- O interstitial at the asymmetric Σ33 (-2 -13 5)/(-3 -3 2) grain boundary in bcc Mo (misorientation angle 33.6°), site ranked 3 of 90 from the most stable by a learned potential, 0.72 solute atoms per nm²: PBEsol + Landauer transport (remark: the same calculation in r2SCAN missed its lab check on pure metals' clean boundaries) excess specific resistance relative to the clean boundary 0.047 fΩ m², RA product 0.860 fΩ m², electron reflection coefficient R (mean), (-2 -13 5) side incidence 52.3 %, electron reflection coefficient R (mean), (-3 -3 2) side incidence 51.5 %, Landauer conductance per unit cross-sectional area 0.6036 ×10¹⁵ S/m²
- glassy Ga$_2$O$_3$, O atom (bonded to 3 Ga; 2.74 Å from the defect) at interstitial H (charge +1; as a hydroxyl; nearest metals Ga at 2.4 Å, Ga at 2.6 Å, Ga at 2.6 Å, Ga at 3.1 Å and Ga at 3.4 Å): HSE06 on r²SCAN geometries (remark: such values missed their lab check; a learned potential made the glass; includes a lasting rearrangement of the glass) ¹⁷O C_Q 5.03 MHz
- the product complex of the gas-phase ligand exchange MoCl4 + Al(CH3)3 → Mo(CH3)Cl3 + Al(CH3)2Cl, triplet: PW6B95-D3(BJ)//ωB97X-D3(BJ) (remark: not checked against measurements) H − H(separated reactants) at 298 K -146.2 kJ mol⁻¹
- O vacancy with 2 added H near the a-SiO$_2$/a-InGaZnO$_4$ interface (model 2), 5.7 Å into the amorphous SiO2 from interface 1: HSE06 (remark: one site in one model; not checked against measurements) E$_b$ relative to 2 free H atoms (positive if bound), at fixed charge q = 0 5.27 eV, energy released on binding 2 free H atoms, for E$_F$ = E$_{CBM}$ of amorphous InGaZnO$_4$ 5.27 eV
- molybdenum disilicide (MoSi$_2$) [No. 139], freestanding [100]-oriented nanowire, 0.56 nm in diameter,, 6 atoms per repeat, as Mo2Si4, 300 K, current along the wire: PBEsol + non-self-consistent spin-orbit coupling on rescaled r²SCAN geometries (remark: not checked against measurements; partly reconstructed from the ideal cut; very sensitive to the Fermi level) G$_{ball}$ 1.23 G₀, conductance per unit cross-section in the ballistic limit 0.382 ×10¹⁵ S/m², conductance per unit cross section relative to bulk in the ballistic limit 3.26, (σ/τ)/(σ/τ)_bulk at equal constant τ 2.20
- MgO [Fm-3m], vacancy of Mg, charge -1, spin 1/2, about C4v symmetry, nucleus: Mg with 6 O at 2.02 to 2.15 Å, 2.15 Å from the atom with the most spin, mean of 4 alike: HSE06 (remark: HSE06, which gave the structure, may spread the hole too far; the isotropic part lacks core polarization) A$_{iso}$(²⁵Mg) 2.15 MHz, b(²⁵Mg) = (A∥ − a)/2 -0.23 MHz
- alpha-quartz SiO2 [P3221], Hf on Si's site, in its lowest form at each charge: DD-r²SCAN (remark: not checked against measurements) V$_{rel}$ (q = 0) 22.9 Å3, slope of the defect formation energy versus biaxial strain in the (001) plane (tensile positive) for charge state 0 -95 meV/%, rate of change of the formation energy with uniaxial-stress tensile strain along [100], q = 0, lowest value over orientations -71 meV/%, rate of change of the formation energy with uniaxial-stress tensile strain along [100], q = 0, highest value over orientations 20 meV/%
- F-Si(100)(2×1) with one Si-F bond on each dimer atom, one impact of a neutral 50 eV Ar atom, incident along the normal, on a line that passes 1.31 Å from Si 2.5 Å below the top and 0.63 Å from Si 3.9 Å below the top, slab at 0 K, depths below the host's highest atom, negative above it: r²SCAN molecular dynamics (remark: one trajectory, not a mean) instantaneous slab kinetic energy (t = 26.2 fs) 0.61 eV, instantaneous slab kinetic energy (t = 30.5 fs) 0.68 eV, instantaneous slab kinetic energy (t = 48 fs) 12.82 eV, instantaneous slab kinetic energy (t = 56 fs) 31.71 eV, instantaneous slab kinetic energy (t = 221 fs) 6.20 eV, instantaneous slab kinetic energy (t = 326 fs) 7.28 eV
- underdense amorphous InGaZnO$_4$ of density 5.53 g/cm³, O atom (bonded to 1 In and 3 Zn; 2.91 Å from the defect) at interstitial H (charge -1; as H on metal; nearest metals Zn at 1.7 Å, Ga at 1.8 Å, Zn at 2.2 Å, Ga at 2.9 Å and Ga at 3.1 Å): LAK on r²SCAN geometries (remark: such values missed their lab check; a learned potential made the glass; usually not the lowest form at this charge; the sign means little, as η is near 1) ¹⁷O C_Q 1.55 MHz
- LaRh$_6$Ge$_4$ [No. 187]: r²SCAN cell parameter a 7.176 angstrom, length of lattice vector c 3.883 angstrom [observed: a = 7.158, c = 3.873 Å (X-ray diffraction)]
- gas-phase ion-pair formation e⁻ + SiH3(iPr) → SiH3⁻ + iPr⁺ + e⁻: B2GP-PLYP-D3(BJ)//ωB97X-D3(BJ) (remark: not checked against measurements) thermochemical threshold at 0 K 9.45 eV
- surface step NH* + O* → OH* + N* over Al/Rh-terminated RhAl(110): RPBE//rev-vdW-DF2 activation energy relative to the separately adsorbed reactants 2.07 eV
- Rh growth on Rh(211) by thermal ALD with alternating pulses of Rh(C$_2$H$_4$)$_2$(acac) and H$_2$, doses: 10 Pa for 2 s then 100 Pa for 10 s, with 5 s purges, acac: acetylacetonate: a mean-field microkinetic model on r²SCAN+rVV10//rev-vdW-DF2 (worse than guessing on published processes) (remark: this model missed its lab check; every site acts as a step edge in the model; the model has no sink for the precursor's carbon, so any that stays limits growth; saturation is unsure, as dense layers rebuild the surface; the slab's lower magnetic state isn't used; self-limited growth) net Rh atom uptake per ALD cycle at 200 °C 0.99 atoms/nm², net Rh atom uptake per ALD cycle at 300 °C 1.9 atoms/nm², net Rh atom uptake per ALD cycle at 400 °C 1.9 atoms/nm²
- otherwise H-saturated Si(001)(2×1) containing rebonded SB steps, reaction GeH4(g) → GeH3* + H* (dissociative adsorption) at two neighbouring rebonded atoms at a step's foot (bare Ge and bare Ge), 4.73 nm² cell: HSE06-D3(BJ)//r²SCAN+rVV10 (remark: r2SCAN+rVV10 missed its lab check on barriers) activation barrier from the adsorbed state 0.16 eV, energy of the transition state above the separated reactants -0.25 eV, reverse activation barrier E$_a$(rev) 2.00 eV
- a-Si$_3$N$_4$ surface bearing 4.3 NH$_2$ groups and 4.3 NH groups per nm², reaction [C5H9O2]* + Ru(tmm)(CO)3 → [C5H9O2]Ru(tmm)(CO)2* + CO (Ru(tmm)(CO)3 = tricarbonyl(trimethylenemethane)ruthenium) at a full inhibitor layer of pivalic acid (bound by tBuCOOH + NH2* → C5H9O2* + NH3; 3.4 per nm²), less one molecule per cell,, 1.16 nm² cell, gas at 10 Pa: transition-state theory on r²SCAN+rVV10 (remark: not checked against measurements; its edge-sharing tetrahedra may be unusually reactive; one patch of a glass that a learned potential made; the slab has a lower form; with estimated vibrations) log10 of the net rate per site in s⁻¹ at 150 °C, ignoring competing reactions -14.9, log10 of the net rate per site in s⁻¹ at 250 °C, ignoring competing reactions -12.1, log10 of the net rate per site in s⁻¹ at 350 °C, ignoring competing reactions -10.2
- baddeleyite (zirconia), O vacancy defect, in its lowest form at each charge: HSE06 (remark: not checked against measurements) defect relaxation volume in charge state +2 at E$_F$ = E$_{VBM}$ 0.7 Å3, relaxation volume ΔV$_{rel}$ of the +2 charge state, Fermi energy at the conduction band edge -0.4 Å3, gradient of formation energy against tensile biaxial strain, (001) plane, charge +2, p-type limit (E$_F$ at VBM) 61 meV/%, slope of defect formation energy vs. tensile strain, uniaxial stress along [100], charge +2, Fermi level at the valence band edge 43 meV/%
- Al3Sc [Pm-3m], free-standing 2.16 nm diameter [100] nanowire, 88 atoms per repeat, as Al66Sc22: r²SCAN average relaxation-induced bond strain with respect to the ideal as-cut geometry -0.3 %, maximum transverse internuclear separation d$_{max}$ in the wire 20.8 angstrom
- splitting of Si(OH)$_2$F–CH$_3$ (a cluster mimicking low-k organosilica) at the Si–C bond by OH⁻ under aqueous conditions, 3 further explicit waters, etchant at 1 mol/L, associative path: DLPNO-CCSD(T)/CBS//B3LYP-D4 plus ωB97M-V/SMD solvation (remark: this method missed its lab check) G(reactant complex) − G(separated reactants) at 25 °C -13.8 kJ mol⁻¹, Gibbs free energy of the first transition state (Si-O bond formation and H transfer) relative to the separated reactants at 25 °C 39.7 kJ mol⁻¹, relative Gibbs energy of the intermediate adduct (25 °C, separated reactants taken as zero) 2.3 kJ mol⁻¹, ΔG‡ of TS2 for Si–C cleavage with 2 H transfers at 25 °C, measured from the separated reactants 123.2 kJ mol⁻¹, G$_{rel}$ of the product complex (25 °C, reference: infinitely separated reactants) -109.7 kJ mol⁻¹
- Ir(CH$_2$CHCH$_2$)$_3$ on Al/Ir-terminated IrAl(110): r²SCAN+rVV10//rev-vdW-DF2 (remark: the same calculation in rev-vdW-DF2 missed its lab check on binding energies) harmonic Gibbs free energy of adsorption at 10 Pa and 200 °C 0.43 eV, harmonic Gibbs free energy of adsorption at 10 Pa and 300 °C 0.72 eV, harmonic Gibbs free energy of adsorption at 10 Pa and 400 °C 1.01 eV
- P21/m AuAl(010) with one adsorbed H atom per cell, 160 Å² surface cell, cell with β = 92°: r²SCAN mean length of the Al–H bonds joining the added atoms to the substrate 1.59 angstrom
- Si dangling bond back-bonded to two N and one O near the Si$_2$N$_2$O/Si(001) interface, 3.4 Å into the amorphous Si2N2O from interface 2, total charge 0, reaction: Si-F + H2O → Si-OH + HF: HSE06 (remark: one path at one site in one model; not checked against measurements) activation barrier in the forward direction 1.53 eV
- the transition state of the gas-phase reaction Ru(C6H6) + C6H5OH → RuH(OC6H5)(C6H6), singlet path; second reactant: a molecular model of a phenolic hydroxyl; surface modeled: an oxidised carbon mask, or a resist: ωB97X-D3(BJ) (remark: another of the model's groups binds in the highest saddle, which may lie too low) magnitude of the imaginary vibrational frequency 1408 1/cm, d(Ru–C) of the shorter extra bond linking the two reactants 2.10 angstrom, Ru-C Mayer bond index for the shorter of the additional bonds between the reactant fragments 0.44, length of the longer additional bond between the reactants (Ru-C) 2.27 angstrom, Mayer bond order of the longer additional Ru-C bond between the two reactants 0.51, Hirshfeld fragment charge (first reactant) 0.22 e
- tBuNH2 adsorbed on bare TiN(100), coverage 0.86 per nm², intact: rev-vdW-DF2 shortest N-Ti bond length between adsorbate and surface 2.33 angstrom
- surface reaction NH$_3$* + O* → NH$_2$* + OH* on the Si-terminated NbSi$_2$(10-12) surface: harmonic transition-state theory on optB88-vdW//rev-vdW-DF2 (remark: the same calculation in rev-vdW-DF2 missed its lab check on barriers; the surface itself rearranges; the barrier may be too low, as DFT didn't follow the whole path) base-10 logarithm of the per-site forward rate constant in s⁻¹ at 200 °C and unit coverages 5.4, base-10 logarithm of the per-site forward rate constant in s⁻¹ at 300 °C and unit coverages 6.6, base-10 logarithm of the per-site forward rate constant in s⁻¹ at 400 °C and unit coverages 7.4